mBEEF run on Co2NbSi2 in I4/mmm, +0.8% biaxial strain in the (100) plane finished: volume = 12.4 Å3/atom
PBEsol run on Pb4ZnS3Se2 in I4mm, no. 107 finished: volume = 25.1 Å3/atom
TASK run on Al4Te3S in Cm, no. 8 finished: electron effective mass m* = 0.54 m0
r²SCAN run on zinc-blende strontium oxide in F-43m, no. 216 (remark: doubtful: two programs disagree under PBEsol) finished: mean nearest-neighbor separation = 2.424 Å, length of lattice vector a = 5.597 Å, mean bond length between the Sr site and its 4 nearest neighbours = 2.424 Å
MACE-MPA-0+D3(BJ) (machine-learned potential) run on Ba2SbNbO6 in C2/m, no. 12 finished: G_VRH = 37.19 GPa, Hill Young's modulus EH = 101.6 GPa, VRH Poisson's ratio = 0.366, longitudinal wave velocity of the polycrystalline aggregate = 5.324 km s⁻¹, transverse sound velocity vt of the polycrystalline aggregate = 2.444 km s⁻¹, Debye characteristic temperature from elastic data = 328.1 K
LDA run on B19 TiPd in Pmma, no. 51 finished: volume = 14.6 Å3/atom; vs measured: TiPd (Pm-3m): volume = 16.08 Å³/atom (diffraction)
optB88-vdW run on AlTi5 in P-6m2, no. 187, at a pressure of 10 GPa finished: N(E) within ~0.2 eV of EF = 0.947 states/eV per atom
AM05 run on Ruddlesden-Popper barium orthostannate in I4/mmm, no. 139, -1% [110] uniaxial strain finished: calculated direct band gap = 3.163 eV